First-principles data

AlBa₂O₆Ta [No. 225]; OFR2; mean electron effective mass 0.89 m_e
CPZr₂ [No. 166]; DFT-LDA; volume 15 Å³/atom
ordered Ti₀.₅Zr₀.₅B [No. 38]; HSE06 hybrid DFT; volume 12 Å³/atom
CrIrRu₅Ti [No. 38], at a pressure of 4 GPa; DFT (PBEsol); density of states within about 0.2 eV of the Fermi level 1.009 states/eV per atom
O₄ScTa [No. 119], -0.75% strain applied along the [001] axis; DD-RSH-CAM; calculated band gap 5.1 eV
ordered Ge₀.₂₅Si₀.₇₅O₂ [No. 12]; DFT (PBEsol) (remark: without LO-TO splitting); highest zone-center phonon frequency 897 cm-1
N₃Rb [No. 166]; r2SCAN meta-GGA (remark: doubtful); hole mass (harmonic mean over directions) 2.368 m_e
TiFe2Sn [Fm-3m], on the lattice of TiRu2Sn; DFT-LDA (remark: doubtful; without LO-TO splitting); highest zone-center phonon frequency 210 cm-1
N₄NbZr₃ [No. 221], lattice fixed to that of Ti₃NbN₄; GAM; density of states within about 0.2 eV of the Fermi level 0.348 states/eV per atom
Pt7Cu [Fm-3m]; rev-vdW-DF2; lowest optical phonon at the zone centre (negative if imaginary) 86.11 cm⁻¹
Ge₂Si₂TiV [No. 22]; PET-MAD-S 1.6 (machine-learned potential) (remark: without LO-TO splitting); highest zone-center phonon frequency 370 cm-1
CsO₈S₂Sc [No. 164]; r2SCAN meta-GGA; lowest optical phonon at the zone centre (negative if imaginary) -80.80 cm⁻¹; mean electronic relative permittivity 2.485; long-wavelength refractive index (mean over directions) 1.576; birefringence (extraordinary less ordinary index) -0.038; vs observed: CsO8S2Sc (trigonal, anhydrous alum type, P321): refractive index = 1.563 (single crystal, at 589 nm, along c)
AgBiNa₂ [No. 63]; r2SCAN meta-GGA; hole mass (harmonic mean over directions) 0.413 m_e
AlCdInO₄ [No. 74]; PET-MAD-S 1.6 (machine-learned potential); shear modulus (Hill average) 59.71 GPa; Young's modulus (Hill average) 159.4 GPa; Poisson's ratio (Hill average) 0.335; longitudinal speed of sound in a polycrystal 6.198 km/s; transverse speed of sound in a polycrystal 3.087 km/s; elastic Debye temperature 449.8 K
β-cristobalite O₂Si [No. 122]; DFT (PBEsol); density 2.166 g/cm³; mean distance to the nearest neighbour 1.621 Å; lattice constant a 5.005 Å; lattice constant c 7.353 Å; shortest distance from Si to another atom 1.621 Å; vs observed: a = 5.07, c = 7.17 Å (β-cristobalite); O2Si (amorphous, fused quartz glass): density = 2.2 g/cm³ (293 K)
BrCl₃LiNa₃ [No. 123]; MACE-MPA-0+D3(BJ) (machine-learned potential); volume 21 Å³/atom
NbSn3S8 [P-3m1], at 1 GPa; mBEEF; density of states within about 0.4 eV of the Fermi level 0.289 states/eV per atom
β-MoNi₄; r2SCAN meta-GGA; lattice constant a 5.670 Å; lattice constant c 3.522 Å; density 9.698 g/cm³; mean distance to the nearest neighbour 2.507 Å; mean distance from Mo to its 12 nearest neighbours 2.524 Å; vs observed: a = 5.72, c = 3.564 Å
CsPbCl3 [R-3c]; PBEsol+D3(BJ); volume 33 Å³/atom; vs observed: CsPbCl3 (Pm-3m): volume = 35.22 Å³/atom (diffraction)
Ta3Nb4 [I4/mmm]; r2SCAN+D3(BJ); density of states within about 0.2 eV of the Fermi level 1.401 states/eV per atom
CaAl2Se4 [I-42m]; HSE06 hybrid DFT; calculated band gap 2.7 eV
CrMo₃Ti₂ [No. 166]; DFT (PBEsol); density of states within about 0.4 eV of the Fermi level 0.701 states/eV per atom; shear modulus (Hill average) 67.77 GPa; Young's modulus (Hill average) 183.4 GPa; highest zone-centre vibration of the computed cell 384.7 cm⁻¹; energy of mixing from TiCr2 and TiMo2 in the Fd-3m structure 17.11 meV/atom; Poisson's ratio (Hill average) 0.353
CuNV₃ [No. 221]; optB86b-vdW; volume 12 Å³/atom
As₂BiSb [No. 160], +1% strain applied along the [11̄00] axis; r2SCAN+rVV10; density of states within about 0.2 eV of the Fermi level 0.155 states/eV per atom; mean Fermi velocity 4.841 10⁵ m/s; energy relative to the unstrained cell 0.609 meV/atom; uniaxial stress, positive in tension 0.710 GPa